{"compound": "Mg4SeTe3", "space_group": "R3m", "system": "-1.6% biaxial strain in the (0001) plane", "method": "TASK", "calculated band gap [eV]": 4.05}
{"compound": "tetragonal lanthanum vanadate", "space_group": "I41/amd, tetragonal", "system": "+3% axial strain along [001] at fixed cross-section", "method": "HSE06", "calculated band gap [eV]": 4.43, "measured": "unstrained LaVO4 (monoclinic monazite, P21/c): band gap = 3.5 eV (powder)"}
{"compound": "Al3PAsSb", "space_group": "C2221", "system": "at 4.5 GPa", "method": "BEEF-vdW", "calculated band gap [eV]": 1.34}
{"compound": "KHS (potassium hydrosulfide)", "space_group": "P21/m, monoclinic", "system": "under biaxial strain of +2.4% in the (001) plane, other dimensions fixed", "method": "HSE06", "calculated band gap [eV]": 4.25}
{"compound": "GaBiAg2Se4", "space_group": "I-4, tetragonal", "method": "HSE06", "calculated band gap [eV]": 1.74}
{"compound": "InHf2B2", "space_group": "Cmmm, orthorhombic", "system": "constrained to the Ti2InB2 lattice", "method": "HSE06", "calculated band gap [eV]": 0.00}
{"compound": "LiNbO3-type zinc metagermanate", "space_group": "R3c, rhombohedral", "system": "strained +1.8% in shear between [1-100] and [11-20]", "method": "HSE12s", "calculated band gap [eV]": 4.15}
{"compound": "YTaO4", "space_group": "C2/m", "method": "HSE06", "calculated band gap [eV]": 5.37, "measured": "YTaO4 (phase not stated): optical gap = 5.2 eV (luminescence excitation spectrum)"}